First-principles data

Within PBEsol, tetragonal Rh3Ni [I4/mmm, no. 139] is found to have a ΔHf of 0.03 eV per atom.

tetragonal Ag3PTe4 [I-42m, no. 121] (no spin) was studied in r2SCAN+rVV10, where its ΔHf equals 0.05 eV per atom.

A (210)-oriented surface of orthorhombic ReGe2 [Pnma, no. 62] was studied in r2SCAN, where its surface formation energy equals 0.88 J/m^2.

Within r2SCAN, orthorhombic MgGdCsS3 [Cmcm, no. 63] is found to have an atomic volume of 29.2 Å³/atom.

tetragonal Ta2BaK2O7 [I4/mmm, no. 139] was studied in HSE06, where its theoretical minimum direct band gap equals 3.94 eV.

Within r2SCAN, a (211)-oriented surface of cubic Pt2La2O7 [Fd-3m, no. 227] is found to have a surface formation energy of 1.59 J/m^2.

Within r2SCAN, tetragonal CaB2C2 [I4/mcm, no. 140] (remark: no self-trapped carrier was found) is found to have a hole self-trapping energy of 0.00 eV.

A (10-14)-oriented surface of rhombohedral YCrB2O6 [R-3, no. 148] was studied in HSE06, as a correction to r2SCAN+U+rVV10, where its ionisation energy calculated with HSE06 equals 7.24 eV and its HSE06 electron affinity of the most stable surface equals 2.39 eV.

Within r2SCAN, averaged at 300 K, over all directions, LiHgAsO4 [I-4] is found to have a mean hole effective mass mh* of 8.25 m_e.

Within r2SCAN, cubic Cu31P [Pm-3m, no. 221] (no spin) is found to have a theoretical density of 9.05 g/cm³, a cohesive energy (E_coh) of 3.87 eV per atom and a density of states at the Fermi energy of 0.292 per eV per atom.

As measured, KTaO3 (Pm-3m) has a volume of 12.69 Å³/atom (298 K, diffraction). Within LDA, KTaO3 [Pm-3m] is found to have an atomic volume of 12.3 Å³/atom.

Within RPBE, a (010)-oriented surface of monoclinic PbCs3Sb3 [Cm, no. 8] (remark: relaxed again to a volume 14% larger than its try's) is found to have a ΔE_H (RPBE) of -0.05 eV, a RPBE adsorption energy of OH of -0.19 eV and a RPBE adsorption energy of H relative to that of OH of 0.13 eV.